Computed values

[r²SCAN] Nb2Mn3Ir (space group P63/mmc, No. 194): lattice parameter along the a axis = 4.785 angstrom, cell length c = 8.224 angstrom
[TPSS] Ba2SH2 (space group P-3m1, No. 164), (11-20) face, film thickness 8.9 Å: E_vac − E_CBM = 1.2 eV
[r²SCAN] InGaN2 (space group Pc, No. 7), neutral Ga monovacancy (VGa) (site 1 of 2), supercell of 32 atoms: total spin moment per cell = 3 μ_B, maximum local spin moment = 0.611 μ_B
[SevenNet-0 (machine-learned potential)] Cd3S2Se (space group Immm), neutral Se-on-S antisite, 30-atom cell, from the pure elements: formation energy = 0.1 eV
[optB86b-vdW] Fe4Pt3Ni7 (space group P4/mmm, No. 123): mean density of states in a window of roughly ±0.4 eV centred on EF = 1.151 states/eV per atom, spin polarization near the Fermi level = -40.50 %, maximum local spin moment = 2.651 μ_B
[HSE06] VRh2Ga (space group P4/mmm, No. 123), (110) face, film thickness 5.9 Å (remark: doubtful: it includes the strain energy of another functional's geometry): surface formation energy = 2.1 J m-2
[r²SCAN+rVV10] K2H2MnOF5 (space group P21/m, No. 11) (remark: not the ground state): maximum local spin moment = 3.427 μ_B
[WC] Mo2ReSe6 (space group Cm), sheet, 1 layer: mean density of states in a window of roughly ±0.2 eV centred on EF = 0.503 states/eV per atom
[SG4] Nb2WMo8 (space group C2/m): calculated band gap Eg = 0.0 eV
[PET-OMAD-S (machine-learned potential)] Zr6Ru2LiZn3 (space group I4mm, No. 107): formation energy = -0.3 eV/atom
[rev-vdW-DF2] Cr3Si-type V3Ni, Sb dopant on a Ni site (Sb_Ni), Sb doping level: 25%: mean density of states in a window of roughly ±0.4 eV centred on EF = 1.413 states/eV per atom
[HSE06] CaMo6S8 (space group R-3, No. 148): mean density of states in a window of roughly ±0.4 eV centred on EF = 0.386 states/eV per atom
[LDA] Si6CGe5 (space group C222, No. 21), neutral Si monovacancy (VSi) (next to 1 C), 24 atoms per supercell, pure elements as reference (remark: doubtful: it includes the strain energy of another functional's geometry): formation energy = 2.1 eV
[rev-vdW-DF2] PtInF6 (space group C2/m): mean atomic volume = 15 Å3/atom
[HSE06] kesterite Cu2ZnSnSe4 (space group I-4, No. 82), Cl dopant on a Se site (ClSe), sublattice concentration 1/20: calculated widest band gap in the vicinity of the Fermi level = 0.593 eV, calculated HOMO-LUMO energy gap ΔEHL = 0.000 eV [lab value: undoped Cu2ZnSnSe4 (tetragonal (kesterite or stannite), I-4): band gap 0.95 eV (300 K, spectroscopic ellipsometry)]
[r²SCAN] MgLaCu2Al (space group I-4m2, No. 119), Sr dopant on a La site (SrLa), sublattice concentration 1/5: lattice parameter along the a axis = 4.201 angstrom, cell length c = 11.26 angstrom, average bond length at the dopant site (16 nearest neighbors) = 3.383 angstrom, volume change per atom = 0.459 %
[HSE06] Y2RhSi2 (space group C2/m, No. 12), neutral Si monovacancy (VSi) (next to 3 Rh, 1 Si and 5 Y), 30 atoms per supercell, pure elements as reference (remark: doubtful: it includes the strain energy of another functional's geometry): formation energy = 2.5 eV
[HSE06] La2Cr2CSi2 (space group I4/mmm), (100) surface, 6.0 Å film (remark: doubtful): mean density of states in a window of roughly ±0.2 eV centred on EF = 0.311 states/eV per atom
[r²SCAN+rVV10] CuSiO3 (space group Pmma, No. 51), Bi dopant on a Si site (BiSi), sublattice concentration 1/6 (remark: not the ground state): maximum local spin moment = 0.718 μ_B
[PBEsol] Nb2TiVS6O2 (space group C2/m, No. 12): mean atomic volume = 17 Å3/atom
[vdW-DF2] MgZn5SSe5 (space group Cm, No. 8), Li dopant on a Zn site (LiZn) (site 1 of 5), sublattice concentration 1/15 (remark: doubtful: it includes the strain energy of another functional's geometry): substitutional energy = -0.2 eV
[r²SCAN] Zn5SeTe4 (space group I-4m2, No. 119), (100) face, film thickness 4.2 Å: E_vac − E_CBM = 3.2 eV
[HSE06] IrRhZnSi (space group F-43m, No. 216), (110) face, film thickness 8.4 Å: mean density of states in a window of roughly ±0.2 eV centred on EF = 0.341 states/eV per atom
[SOGGA] SrAuP (space group Immm, No. 71), (100) face, film thickness 6.4 Å (remark: doubtful: it includes the strain energy of another functional's geometry): surface formation energy = 1.0 J m-2